First-principles data

| Compound | Space group | experimental value | Functional | Calculated electronic band gap [eV] |
|---|---|---|---|---|
| K2MoO4 (potassium molybdate) | C2/m | - | GW (G₀W₀@r2SCAN) | 7.42 |
| alpha-manganese arsenide | - | band gap = 0 eV (metallic, no gap) | r2SCAN+rVV10 | 0.00 |
| LaB3C3 | Pm-3n | - | HSE | 1.27 |
| KNaSr4Ti4Ta2N12 | P4/nmm | - | HSE | 1.32 |
| LiCuAl2Ge4N8 | P1 | - | HSE | 2.73 |
| Sr3SnF2 | Cmcm | - | r2SCAN+rVV10 | 1.31 |
| D022 NbNi3 | - | - | r²SCAN | 0.00 |
| Hf7SnO | P3m1 | - | r²SCAN | 0.00 |
| KS9 | C2 | - | HSE | 2.49 |
| hematite (ferric oxide) | - | band gap = 2.2 eV (hematite, direct) | r2SCANh | 2.86 |
| Ba2Mo2O4(OH)F7 | P-1 | - | HSE | 5.00 |
| HgMnTeO6 | Pna21 | - | HSE | 2.87 |
| Nb2Se3 | P63/mmc | Nb2Se3 (P21/m): band gap = 0 eV (a metal, no gap) | r2SCAN+rVV10 | 0.00 |
| Mn3PtO4(OH)8 | P-1 | - | HSE | 2.32 |
| Ag2GeS2 | C2/m | - | HSE | 0.57 |
| Al3AsP2 | Cmc21 | - | HSE | 2.56 |